Calculated properties

formula & space group & system & experiment & functional & mean atomic volume [A^3/atom] \\
\hline
fluorite-type SnO2 & Fm-3m & - & SnO2 (P42/mnm): volume 11.92 Å³/atom (diffraction) & SevenNet-l3i5 (machine-learned potential) & 11 \\
tetragonal Zn₃P₂ & - & (100)-plane biaxial strain: +2% & unstrained Zn3P2 (P42/nmc): volume 18.59 Å³/atom (diffraction) & PET-OMAD-S+D3(BJ) (machine-learned potential) & 18 \\
cubic Eu4 Mg1 Pt1 & F4̄3m & - & - & PBE+U & 35 \\
CuI2 & P42/nmc & - & - & LDA & 31 \\
cubic Sr₂ZnMoO₆ & - & under 7.5 GPa pressure & Sr2ZnMoO6 (I4/m) at ambient pressure: volume 12.46 Å³/atom (diffraction) & GGA-PBE & 12 \\
rhombohedral Co1 Ni1 O2 & R3̄m & -0.75% uniaxial deformation along [0001] & - & PET-OMat-S (machine-learned potential) & 10 \\
orthorhombic Ge1 O8 Si2 Sn1 & Pmmm & (001)-plane biaxial strain: +3% & - & GGA-PBEsol & 10 \\
TiRu2Al & P4/mmm & - & - & PET-MAD-S 1.6 (machine-learned potential) & 14 \\
cubic Ta1 W3 & Fm3̄m & - & - & SevenNet-0 (machine-learned potential) & 17 \\
tetragonal F1 H2 Tl1 & P4/mmm & - & - & SevenNet-0 (machine-learned potential) & 17 \\
tetragonal Ge1 Sb1 Sc1 Se4 & I4̄m2 & +1.2% uniaxial deformation along [001] & - & GGA-PBEsol & 24 \\
Ti2CoAl3 & P4mm & at 2.5 GPa & - & r²SCAN & 14 \\
rhombohedral Ga1 In1 Se3 & R32 & - & - & LDA & 23 \\
orthorhombic Al3 Mg1 & Cmmm & - & - & r²SCAN & 17 \\
tetragonal As2 Ba1 Pd2 & P4/mmm & - & - & PBE+U & 22 \\
rutile IrO₂ & - & +1% uniaxial deformation along [001] & unstrained IrO2 (P42/mnm): volume 10.68 Å³/atom (diffraction) & r²SCAN & 11 \\